First-principles data

Within r²SCAN, BiSbO4 (No. 65) (external pressure of 12 GPa) is found to have an atomic volume of 13.4 Å^3/atom. In experiments on BiSbO4 (C2/c) at ambient pressure, the volume is 12.86 Å³/atom (293 K, diffraction). Within PBEsol, LaBiFe2O6 (No. 146) (remark: doubtful) is found to have an atomic volume of 11.3 Å^3/atom. rock-salt PbTe (Fm-3m) (-1.5% biaxial strain in the (110) plane) was studied in MACE-MPA-0 (machine-learned potential), where its atomic volume equals 34.7 Å^3/atom. Experiment gives unstrained PbTe (Fm-3m) a volume of 33.36 Å³/atom (120 K, diffraction). Within MACE-MPA-0 (machine-learned potential), LuAuGe (No. 186) is found to have an atomic volume of 20.2 Å^3/atom. Experimentally, it has a volume of 19.68 Å³/atom (diffraction). Cu3In3Sn2 (No. 99) was studied in PET-OMAD-S (machine-learned potential), where its atomic volume equals 19.5 Å^3/atom. Al3V3As8 (No. 174) was studied in PBEsol, where its atomic volume equals 24.0 Å^3/atom. Within PBE, In4Ga3BN8 (No. 6) is found to have an atomic volume of 13.0 Å^3/atom. Within PBE, Sc5In2N7 (No. 166) is found to have an atomic volume of 12.0 Å^3/atom. TiPtTe4 (No. 10) was studied in rev-vdW-DF2, where its atomic volume equals 26.7 Å^3/atom. Within PBEsol, hexagonal diamond Si (+1.5% isotropic strain within the (0001) plane) is found to have an atomic volume of 20.5 Å^3/atom. In experiments on unstrained Si (Fd-3m), the volume is 20.02 Å³/atom (298 K, diffraction). KLaCrO4 (No. 63) (Amm2-ordered, unlike-pair fraction 78%) was studied in CHGNet 0.3.0 (machine-learned potential) (remark: doubtful: it relaxed to a cell whose proportions differ from the given one's by over 8%), where its atomic volume equals 13.7 Å^3/atom. CrAl5 (P6322) (+0.75% biaxial strain in the (0001) plane) was studied in PBE, where its atomic volume equals 14.9 Å^3/atom. Within WC, hcp Rh (P63/mmc) is found to have an atomic volume of 13.7 Å^3/atom. In experiments on Rh (Fm-3m), the volume is 13.75 Å³/atom (diffraction). Within WC, Fe2Ni (No. 139) (external pressure of 3 GPa) is found to have an atomic volume of 10.8 Å^3/atom. CsRbHfF6 (No. 156) was studied in PBE, where its atomic volume equals 19.9 Å^3/atom. Within PBE, Sc2InAlGaN5 (No. 8) (+1.5% isotropic strain within the (001) plane) is found to have an atomic volume of 11.2 Å^3/atom. Mg2CdZnO4 (No. 44) was studied in PBE, where its atomic volume equals 11.0 Å^3/atom. Sc8P3I3 (No. 12) (uniaxial strain ε = -1.5% along [001]) was studied in PBE, where its atomic volume equals 23.6 Å^3/atom. AgCuGa2Se4 (No. 82) (uniaxial strain ε = -2.25% along [110]) was studied in PBEsol, where its atomic volume equals 22.7 Å^3/atom. Within PBEsol, rhombohedral Sb is found to have an atomic volume of 29.9 Å^3/atom. In the lab, Sb (R-3m) shows a volume of 30.21 Å³/atom (299 K, diffraction). Within PBE+U, Mn2Pb2SnO8 (No. 5) is found to have an atomic volume of 16.6 Å^3/atom. AgCuPdSn (No. 216) was studied in LDA, where its atomic volume equals 15.5 Å^3/atom. Within PBE+D3(BJ), Hf3Nb2Te10 (No. 164) is found to have an atomic volume of 26.7 Å^3/atom. Within PBE, WC-type NbN (uniaxial strain ε = +2% along [1-100]) is found to have an atomic volume of 11.1 Å^3/atom. Experimentally, unstrained NbN (P-6m2) has a volume of 10.44 Å³/atom (diffraction).